Computed values

monoclinic BiP9 (space group P2_1/c) was studied in HSE06 hybrid DFT, where its formation energy equals 0.03 eV per atom.
A (112) slab of tetragonal Sr4In2N (space group I4_1/amd) was studied in r2SCAN meta-GGA, where its surface energy equals 0.62 J/m².
Within r2SCAN meta-GGA, hexagonal Gd25Rh53 (space group P-6m2) is found to have a bulk modulus of 165 GPa.
Within r2SCAN meta-GGA, a (311) slab of cubic ScCuAl2 (space group Fm-3m) (a different cut) (remark: perhaps lowered by a distortion) is found to have a surface energy of 0.82 J/m².
rhombohedral CsBa6HfRu4O18 (space group R3m) was studied in r2SCAN+rVV10, where its elongation of the equilibrium shape equals 1, its share of the equilibrium shape on its main form of face equals 58 % and its share of the equilibrium shape on {0001} equals 58 %.
monoclinic Ti3VO6 (space group Cc) was studied in r2SCAN meta-GGA, where its bulk modulus equals 200 GPa.
Within GGA-PBEsol, hexagonal Ta6Nb3Tl3N4 (space group P6_3/mcm) is found to have a shear modulus of 92 GPa and a Young's modulus of 238 GPa.
tetragonal SmCu2Si2 (space group I4/mmm) was studied in r2SCAN meta-GGA (remark: 4f levels left out), where its calculated band gap equals 0.00 eV.
A (10-11) slab of rhombohedral Y6Hf7P14 (space group R-3) was studied in r2SCAN meta-GGA, where its surface energy equals 1.07 J/m².
Within r2SCAN meta-GGA, trigonal LiBaThZnSi2 (space group P3m1) (remark: the magnetic order is undecided) is found to have a net magnetic moment of 0.10 μB per atom.
As measured, AgNbO3 (Pbcm) has a band gap of 2.8 eV (polycrystal, UV-vis absorption). Within r2SCAN meta-GGA, rhombohedral AgNbO3 (space group R3c) is found to have a calculated band gap of 2.41 eV.
Within r2SCAN meta-GGA, hexagonal Ni8CoSn4Te8 (space group P6_3/mmc) is found to have a density of 7.94 g/cm³, an energy above competing phases of 4 meV/atom, a cohesive energy of 3.71 eV/atom and a states at Fermi level of 0.48 per eV per atom.
Within r2SCAN meta-GGA, a (221) slab of cubic Cs2NaBiO3 (space group P2_13) (remark: perhaps lowered by a distortion) is found to have a surface energy of 0.28 J/m².
When UO2(OH)2 (Pbca) is measured, the volume is 12.59 Å³/atom (diffraction). Within r2SCAN+rVV10, β-UO2(OH)2 is found to have a volume of 12.2 Å³ per atom.
Within r2SCAN meta-GGA, rhombohedral CdHPO3 (space group R-3) is found to have a bulk modulus of 67 GPa.
A (001) slab of tetragonal HfPt5Si (space group P4/mmm) was studied in r2SCAN meta-GGA, where its surface energy equals 1.85 J/m².
The (001) surface of CaSnSe2 (space group I41/amd) was studied in r2SCAN+rVV10, where its surface energy equals 0.43 J/m².
Within r2SCAN+U, Na15W4O20 (space group P-1) is found to have a shear modulus of 40 GPa and a Young's modulus of 99 GPa.
chalcopyrite CdGeAs2 was studied in the study of doping limits (r2SCAN, against HSE06's band edges), where its p-type doping limit above the valence-band top equals -0.30 eV and its n-type doping limit below the conduction-band bottom equals -0.61 eV.
Within the study of doping limits (r2SCAN, against HSE06's band edges), α-PbO2-type SnO2 (space group Pbcn) is found to have a p-type doping limit above the valence-band top of 0.98 eV and a n-type doping limit below the conduction-band bottom of -2.45 eV.
When SiC (R3m) is measured, the band gap is 3.02 eV (15R, 0 K). 15R-SiC was studied in HSE06 hybrid DFT, where its calculated band gap equals 2.85 eV.
triclinic Lu8Si4O19 (space group P1) was studied in r2SCAN meta-GGA, where its formation energy equals -3.52 eV per atom.
A (10-11) slab of rhombohedral Ti6Ru7Al (space group R-3) was studied in r2SCAN meta-GGA, where its work function equals 4.05 eV.
rhombohedral MoB6O12 (space group R-3) was studied in r2SCAN+rVV10, where its net magnetic moment equals 0.00 μB per atom.